DFT results

crystal & symmetry & system & functional & remark & result & expt. \\
\hline
ordered ZnS$_{0.5}$Se$_{0.5}$ & P3m1 & (11$\bar{2}$0) surface, 3.8 Å thick & HSE06@PBE & - & ionization potential 6.72 eV & - \\
BaZnPF & P4/nmm & (100) surface, 6.3 Å thick & RPBE & - & calculated band gap 0.89 eV & - \\
In$_2$GaAs$_3$ & I$\bar{4}$m2 & (100) surface, 8.3 Å thick & rev-vdW-DF2 & - & ionization potential 4.98 eV & - \\
ordered Sn$_{0.5}$Ge$_{0.5}$Se & Pmc2$_1$ & nanosheet, 3 layers thick & HSEsol & doubtful & ionization potential 5.26 eV & - \\
hafnium mononitride (HfN) & P6$_3$/mmc & - & PBE & - & formation energy -1.70 eV per atom & HfN (Fm-3m): formation enthalpy -374 kJ/mol (298 K) \\
MgCu2-type CaAl$_2$ & - & Zn-on-Al substitution (ZnAl), site fraction 1/16 & PBEsol & - & density of states within about 0.4 eV of the Fermi level 0.526 states/eV per atom & - \\
tantala (Ta$_2$O$_5$) & Pmmn & (010) surface, 19.5 Å thick & PET-OMAD-S (machine-learned potential) & - & surface energy 0.76 J/m² & - \\
CoCuSbAs & P3m1 & - & MACE-MPA-0 (machine-learned potential) & without LO-TO splitting & highest zone-center phonon frequency 227 cm⁻¹ & - \\
ordered Ta$_{1.5}$Nb$_{0.5}$O$_5$ & Pm & - & PBE & - & lattice constant a 6.859 Å; lattice constant b 3.885 Å; lattice constant c 7.738 Å & - \\
NbWS3Te & P3m1 & neutral Cu interstitial, 24-atom cell, from the pure elements & MACE-MPA-0 (machine-learned potential) & doubtful: it includes the strain energy of another functional's geometry & formation energy 0.71 eV & - \\
ordered Ta$_{0.25}$Nb$_{0.75}$N & P$\bar{6}$m2 & S-on-N substitution (SN) (next to 6 Nb), site fraction 1/16 & PBEsol & - & lattice constant a 2.957 Å; lattice constant c 11.55 Å; mean distance from the doped site to its 6 nearest neighbours 2.326 Å; change in volume per atom 2.643 % & - \\
2H-SiC & P63mc & (11-20) surface, 12.3 Å film, hydrogen-capped & PBEsol & - & electron affinity 2.49 eV & - \\
BaZnBO$_3$F & P$\bar{6}$ & - & PBE & - & lattice constant a 5.111 Å; lattice constant c 4.355 Å; density 4.727 g/cm³; mean distance to the nearest neighbour 1.789 Å; mean distance from Zn to its 5 nearest neighbours 2.054 Å & a = 5.066, c = 4.28 Å (diffraction) \\
Be$_3$Zn$_3$Se$_3$TeS$_2$ & P31m & - & HSE06@PBE & - & calculated band gap 3.56 eV & - \\
ordered In$_{0.25}$Ga$_{0.75}$Se & P3m1 & Si-on-Ga substitution (SiGa) (site 2 of 3), site fraction 1/12 & PBE+D3(BJ) & - & lattice constant a 3.845 Å; lattice constant c 15.92 Å; mean distance from the doped site to its 4 nearest neighbours 2.398 Å; change in volume per atom -0.509 % & - \\
Co4PdPtNi8 & P2/m & - & MACE-MPA-0 (machine-learned potential) & - & transverse speed of sound in a polycrystal 3.114 km/s; elastic Debye temperature 454.7 K & - \\
Sn$_6$Ge$_3$Si$_5$ & P1 & Bi-on-Sn substitution (BiSn) (site 5 of 6), site fraction 1/12 & PBE & doubtful & density of states within about 0.4 eV of the Fermi level 0.165 states/eV per atom & - \\
In$_2$GaN$_3$ & P3m1 & Pb-on-In substitution (PbIn) (site 4 of 4), with 25% lead & LDA & - & calculated gap between filled and empty levels 0.000 eV & - \\
SnSiO4 & I41md & - & PBEsol & - & mean electronic relative permittivity 4.023; long-wavelength refractive index (mean over directions) 2.006; birefringence (extraordinary less ordinary index) 0.081 & - \\
GeSb2S2Te2 & R3m & - & rev-vdW-DF2 & doubtful: the k-points may have missed a band edge, or a crossing of bands & mean electron effective mass 0.15 electron masses & - \\
marcasite iron ditelluride & - & (010) surface, 12.5 Å thick & LDA & doubtful & density of states within about 0.2 eV of the Fermi level 0.867 states/eV per atom & - \\
TiTaCN & R3m & S-on-C substitution (SC), site fraction 1/7 & r²SCAN+SOC & - & density of states within about 0.4 eV of the Fermi level 0.376 states/eV per atom & - \\
Mg$_2$Sc & P6$_3$/mmc & Ag-on-Mg substitution (AgMg), site fraction 1/16 & PBEsol & - & substitution energy -0.17 eV & - \\
BAlN$_2$ & - & (11$\bar{2}$0)-oriented film, around 9 Å in thickness, indices relative to the ordered structure's axes, outermost Al exchanged for In & optB88-vdW & - & electron affinity 3.56 eV & - \\
alpha-silicon nitride & - & O-on-N substitution (ON) (site 3 of 4), site fraction 1/16 & r²SCAN & doubtful: it includes the strain energy of another functional's geometry & substitution energy 1.16 eV & - \\
CoNiGeSi & Pmc2$_1$ & (010) surface, 11.6 Å thick & PBE & - & density of states within about 0.2 eV of the Fermi level 0.365 states/eV per atom & - \\
CoNiSi$_2$ & P2$_1$ & (001) surface, 13.3 Å thick & revPBE & - & density of states within about 0.2 eV of the Fermi level 0.480 states/eV per atom & - \\
beta1-PdZn & - & - & PBE & - & lattice constant a 2.914 Å; lattice constant c 3.399 Å; density 9.885 g/cm³; mean distance to the nearest neighbour 2.671 Å; shortest distance between two atoms 2.671 Å & a = 2.899, c = 3.346 Å (diffraction) \\
InAl2PAs2 & Imm2 & (100) surface, 8.2 Å film & HSE06@PBE & - & calculated smallest direct gap 2.238 eV & - \\
InCu$_7$O$_4$ & C2/m & F-on-O substitution (FO) (3-fold site), site fraction 1/8 & r²SCAN & - & substitution energy 0.12 eV & - \\
InLiO & - & (110)-oriented film, slab thickness of about 9 Å, surface indexed in the ordered cell & PBE & - & calculated band gap 0.00 eV & - \\
HfWO$_4$ & Cmmm & - & LDA & doubtful: it includes the strain energy of another functional's geometry & formation energy -2.91 eV per atom & - \\